Simulation summary

crystal & space group & system & functional & result & measured \\
\hline
SrCoF5 & C2/c & - & r²SCAN+U & calculated band gap 2.69 eV & - \\
CuS2 & Pnnm & - & r²SCAN+rVV10 & net magnetic moment 0.00 μB/atom & - \\
RbCuCd3S4 & R3m & - & HSE06 & calculated least direct gap 1.13 eV & - \\
BaMg2MnS4 & I-42m & - & r2SCAN & volume 23.9 Å³/atom & - \\
SrFe2P2 & I4/mmm & - & r2SCAN & density 4.90 g/cm³; cohesive energy 4.37 eV/atom; states at Fermi level 0.14 per eV per atom & - \\
double perovskite Ba2YTaO6 & Fm-3m & - & HSE06 & calculated band gap 5.00 eV & band gap 4.6 eV (powder, diffuse reflectance) \\
SiNH & Iba2 & - & r²SCAN, from the elastic constants & longitudinal sound speed of a polycrystal 5.69 km/s; shear sound speed of a polycrystal 3.83 km/s; Debye temperature from the elastic constants 301 K & - \\
HfNF & P4/nmm & - & HSE06 & calculated least direct gap 3.65 eV & - \\
Sr2NbMoO6 & P2_1/c & element: Mo & PBEsol+U+V & mean U by linear response 4.82 eV; mean V to the ligands by linear response 1.29 eV; d share of the valence-band top by PBEsol+U+V 51 % & - \\
ThZrCl8 & I-4m2 & - & HSE06 & calculated least direct gap 4.13 eV & - \\
Rb2BeF4 & Fddd & - & r2SCAN & density 3.34 g/cm³; energy above competing phases 59 meV/atom; cohesive energy 4.51 eV/atom & - \\
Mo2ReSi6 & I4/mmm & - & r2SCAN & shear modulus 175 GPa; Young's modulus 418 GPa & - \\
Cd2In4Bi3 & R-3m & - & r2SCAN & net magnetic moment 0.00 μB/atom & - \\
VRe2B & Cmcm & - & r2SCAN & shear modulus 184 GPa; Young's modulus 467 GPa & - \\
ordered Mg0.5Zn0.5Te & I-42d & - & r²SCAN+rVV10 & volume 30.7 Å³/atom & - \\
Cs2LaReO6 & Fm-3m & - & an optimally tuned hybrid (PBE-based) & tuned share of exact exchange at short range 17.4 %; spread of the Wannier function that it's tuned on 3.57 Å² & - \\
Ta2NiTe3 & P2_1/m & - & r²SCAN+rVV10 & formation energy -0.26 eV/atom & - \\
Li2TiN2 & P4_2/nmc & - & r2SCAN & density 2.96 g/cm³; energy above competing phases 91 meV/atom; cohesive energy 4.64 eV/atom & - \\
Pt4Sn6Bi3Sb3 & R3 & - & r2SCAN & density 9.53 g/cm³; energy above competing phases 35 meV/atom; cohesive energy 3.87 eV/atom; states at Fermi level 0.32 per eV per atom & - \\
Sc5ZnSb3 & P63/mcm & - & PBEsol & density 5.85 g/cm³; states at Fermi level 1.09 per eV per atom & - \\
K2Ni3S4 & Fddd & - & r2SCAN & density 3.39 g/cm³; energy above competing phases -62 meV/atom; cohesive energy 3.92 eV/atom & - \\
Ni3MnCl8 & R-3m & - & r²SCAN+U & formation energy -1.18 eV/atom & - \\
chalcopyrite AgGaTe2 & - & - & r²SCAN+rVV10 & volume 30.1 Å³/atom & volume 29.51 Å³/atom (diffraction) \\
Pd2AgAs & P4/mmm & - & r2SCAN & net magnetic moment 0.00 μB/atom & - \\